Simulation summary

hexagonal lithium antimonide (#194) / LDA / volume 18.4 Å³ per atom; vs experimental value: volume = 19.88 Å³/atom (diffraction)
fluorite-type cobalt disilicide (#225) / LDA / volume 12.2 Å³ per atom; vs experimental value: volume = 12.87 Å³/atom (diffraction)
CaGaGeH (#156), +1% biaxial strain parallel to (0001) / PET-OMAD-S (machine-learned potential) / wavenumber of the lowest-lying optical phonon at the Brillouin zone centre (negative if imaginary) 141.8 cm⁻¹
YAlO3 (R-3c), at 4 GPa / HSE06 / theoretical smallest direct gap 6.854 eV
NaCl-type boron arsenide / MACE-MPA-0 (machine-learned potential) / bulk modulus B0 147 GPa; vs experimental value: BAs (cubic, F-43m): bulk modulus = 142 GPa (single crystal)
Ti₃Co₃Ge₂Si (#174), P = 12 GPa / optB88-vdW / volume 12.8 Å³ per atom
MoSeTe (P63mc), +1.6% biaxial strain in the (0001) plane / LDA / theoretical smallest direct gap 1.187 eV
HfSi7C8 (P3m1) / PBE (remark: doubtful: it includes the strain energy of another functional's geometry) / ΔHf -0.16 eV per atom
K2TaSbO6 (P4/mmm) / MACE-MPA-0 (machine-learned potential) / ΔHf -2.24 eV per atom
cubic rubidium cadmium chloride (#221), cell parameters taken from CsCdCl₃ / PET-OMAD-S (machine-learned potential) / polycrystalline longitudinal sound velocity 3.705 km s⁻¹ / aggregate shear-wave velocity VS 1.989 km s⁻¹ / θD from elastic constants 217.2 K
W₂Mo₂S₇Se (#6), -0.5% biaxial strain parallel to (001) / PBE+D3(BJ) / cell length a 5.462 Å / b 3.154 Å / c-axis length 12.30 Å / density ρ 6.839 g/cc / average nearest-neighbor distance ⟨dNN⟩ 2.409 Å / distance from selenium to the closest atom in its first coordination shell 2.515 Å
InGaTe₂ (#23), -1.5% biaxial strain parallel to (001) / PET-MAD-S 1.6 (machine-learned potential) (remark: without LO-TO splitting) / highest Γ-point phonon frequency 211 cm⁻¹
HgZnSSe (#156), -1.2% biaxial strain parallel to (10-10) / Stillinger-Weber (force field) / E(ε) − E(0) 2.404 meV per atom / half-trace of the in-plane stress tensor (compression negative) -1.337 GPa
Ti4ZrSe10 (P-3m1) / PBE / theoretical band gap 0.00 eV
Ge₂PbSiN₄ (#82) / PBE / volume 14.0 Å³ per atom
Cd₅ZnS₅Se (#3), +3% axial strain in the [001] direction / PBEsol / effective mass of electrons 0.11 m₀
iron arsenic sulfide (#14) / LDA / effective mass of electrons 2.72 m₀
Zr₂TiWSi₄ (#25) / optB88-vdW / density of states within about 0.2 eV of the Fermi energy 0.447 states/eV per atom
Sn3S4Se2 (C2/m), C2/m order with 50% unlike pairs / PBE+D3(BJ) / density ρ 5.037 g/cc / average nearest-neighbor distance ⟨dNN⟩ 2.609 Å / cell length a 13.38 Å / b 3.724 Å / c-axis length 8.761 Å / lattice angle β of the conventional cell 104.0 degrees
FePtNi6 (P4/mmm), +3% uniaxial strain along [100], other dimensions held / EAM (force field) / E(ε) − E(0) 7.248 meV per atom / axial stress under uniaxial loading (tensile positive) 6.668 GPa
Co₂Ni₂Mn (#166) / PET-OMat-S (machine-learned potential) / bulk modulus B0 132 GPa
ZrTiNbN₃ (#44), -0.8% biaxial strain parallel to (001) / PBEsol / longest Ti bond length in the first coordination shell 2.180 Å / lattice strain perpendicular to the (001) planes 0.656 %
anti-NiAs-type rhodium monoboride / LAK / density of states within about 0.2 eV of the Fermi energy 0.124 states/eV per atom
TiTaSi₄ (#22), P = 4 GPa / WC / density of states within about 0.2 eV of the Fermi energy 0.254 states/eV per atom
Au₃Ge (#225), P = 5 GPa / PET-OMat-S (machine-learned potential) / volume 17.5 Å³ per atom
Cd₂HfZrO₆ (#123), P = 10 GPa / HSE06 / theoretical band gap 0.84 eV
WTiSi2 (Pm) / PET-MAD-S 1.6 (machine-learned potential) (remark: doubtful: it relaxed to a cell whose proportions differ from the given one's by over 8%) / bulk modulus B0 181 GPa
TiTaAl2 (Pmmm) / PBEsol / volume 16.0 Å³ per atom
Sn₃Ge₅C₂ (#44), +3% biaxial strain parallel to (001) / revTPSS (remark: doubtful: the k-mesh, or the interpolation on it, may be too coarse) / density of states within about 0.2 eV of the Fermi energy 0.198 states/eV per atom
CaZnFe4O8 (R3m) / SevenNet-0 (machine-learned potential) (remark: without LO-TO splitting) / highest Γ-point phonon frequency 634 cm⁻¹
ScGaBiAlO₆ (#146) / r²SCAN0 / theoretical smallest direct gap 5.404 eV
Mg3Zn4O7 (R3m), R3m order with 14% unlike pairs / PBEsol (remark: doubtful: it includes the strain energy of another functional's geometry) / ΔHf -1.90 eV per atom